First-principles data

Crystal	Space group	System	Theory	Result	measured
MgScRhZn	F-43m	Pt substitutional on Rh, on 1 of 8 sublattice sites	DFT (r2SCAN)	cell length a 6.428 angstrom; ⟨d⟩ from the doped site to its 8 NNs 2.793 angstrom; per-atom volume change ΔV/V0 0.328 %	-
MoOBr4	I4	N substituting for O, 1 in 5	r2SCAN+rVV10	cell length a 8.842 angstrom; lattice parameter c 3.952 angstrom; average distance from the dopant site to its nearest neighbor 1.667 angstrom; per-atom volume change ΔV/V0 -0.454 %	-
InGa2P3	C2	-	hybrid DFT (HSE06)	cell length a 12.50 angstrom; b 5.608 angstrom; lattice parameter c 7.940 angstrom; crystal density 4.360 g/cm³; mean nearest-neighbor separation 2.397 angstrom; angle β between the conventional lattice vectors a and c 108.2 deg	-
MgV2O4	Imma	-	DFT (r2SCAN)	cell length a 5.840 angstrom; b 5.935 angstrom; lattice parameter c 8.476 angstrom	-
hexagonal BaTiO3	P63/mmc	-	DFT (r2SCAN)	cell length a 5.731 angstrom; lattice parameter c 13.97 angstrom	a = 5.726, c = 13.97 Å (6-layer polytype, powder X-ray diffraction)
RbH2OF	Pnma	-	DFT (PBEsol)	cell length a 7.915 angstrom; b 4.148 angstrom; lattice parameter c 8.417 angstrom; crystal density 2.944 g/cm³; mean nearest-neighbor separation 1.484 angstrom; minimum nearest-neighbour distance 1.006 angstrom	-
Sc2BiSbTe6	P1	As substituting for Te (site 4 of 6), 1 in 18	r2SCAN+D3(BJ)	cell length a 4.236 angstrom; b 4.237 angstrom; lattice parameter c 20.74 angstrom; ⟨d⟩ from the doped site to its 3 NNs 2.663 angstrom; per-atom volume change ΔV/V0 -0.540 %	-
silver indium ditelluride	I-42d	Sc substitutional on Ag, on 1 of 8 sublattice sites	DFT (r2SCAN)	cell length a 6.548 angstrom; lattice parameter c 12.99 angstrom; ⟨d⟩ from the doped site to its 4 NNs 2.800 angstrom; per-atom volume change ΔV/V0 2.046 %	-